According to hybrid DFT (HSE06), a neutral phosphorus vacancy (V_P) in aluminum phosphide (AlP) (space group Imm2) (-1% biaxial strain in the (110) plane, 32-atom supercell) has a calculated widest gap near the Fermi level of 1.344 eV, a calculated gap between filled and empty levels of 0.205 eV, a net spin moment of the cell of 0.998 μB and a largest spin moment on one atom of 0.088 μB. Experiment gives undoped AlP (F-43m) a band gap of 2.5 eV (4 K, excitonic edge of the indirect gap). According to PBE0@PBE, a neutral oxygen vacancy (V_O) (next to 1 Cd and 3 In) in ordered Mg0.5Cd0.5In2O4 (space group F-43m) (28-atom host supercell) has a calculated widest gap near the Fermi level of 1.902 eV and a calculated gap between filled and empty levels of 1.902 eV. At the PBE+D3(BJ) level, Al substituting for Si (site 1 of 2) in GeSi5N8 (space group I-4) (1 in 10) shows a calculated widest gap near the Fermi level of 3.697 eV and a calculated gap between filled and empty levels of 0.000 eV. At the r²SCANh level, a neutral Be interstitial in LiBeP (space group P4/nmm) (48-atom cell) shows a calculated widest gap near the Fermi level of 1.642 eV and a calculated gap between filled and empty levels of 0.300 eV. At the PBE0@PBE level, a neutral tungsten-on-molybdenum antisite (W_Mo) (site 3 of 3) in ordered W0.25Mo0.75S2 (space group Pmm2) (24-atom host supercell) shows a calculated widest gap near the Fermi level of 1.958 eV and a calculated gap between filled and empty levels of 1.958 eV. At the mBJ level, arsenic incorporated on the selenium sublattice (As_Se) (site 3 of 4) in ordered ZnS0.25Se0.75 (space group Cm) (16.7% As doping) shows a calculated widest gap near the Fermi level of 2.380 eV and a calculated gap between filled and empty levels of 0.000 eV. According to DFT-PBEsol, Cs3ZnBr5 (space group I4/mcm) has a calculated widest gap near the Fermi level of 3.708 eV and a calculated gap between filled and empty levels of 3.708 eV. At the DFT-PBE level, a neutral antimony vacancy (V_Sb) (site 3 of 4) in ordered Sb2Se0.5Te2.5 (space group P1) (30-atom host supercell) shows a calculated widest gap near the Fermi level of 0.385 eV and a calculated gap between filled and empty levels of 0.000 eV. According to HSE06@PBE, a neutral O vacancy (3-fold site) in HfO2 (space group Pca21) (24-atom cell) has a calculated widest gap near the Fermi level of 3.543 eV and a calculated gap between filled and empty levels of 2.102 eV. When undoped HfO2 (phase not stated) is measured, the band gap is 6.0 eV. At the PBE0 level, bismuth incorporated on the tin sublattice (Bi_Sn) in SnMoS4 (space group P-6m2) (-2% (0001) epitaxial strain, dopant fraction 1/4) shows a calculated widest gap near the Fermi level of 0.470 eV and a calculated gap between filled and empty levels of 0.000 eV. According to hybrid DFT (HSE06), ordered CuIn0.5Al0.5O2 (space group P-6m2) has a calculated widest gap near the Fermi level of 1.891 eV and a calculated gap between filled and empty levels of 1.891 eV. According to LAK, ordered Mg0.5Zn0.5O (space group R3m) (+0.8% biaxial epitaxial strain on (0001), i.e. {111} referred to the cubic parent cell) has a calculated widest gap near the Fermi level of 2.288 eV and a calculated gap between filled and empty levels of 2.288 eV. When Mg0.5Zn0.5O (alloy, P63mc) is measured, the band gap is 4.5 eV (film).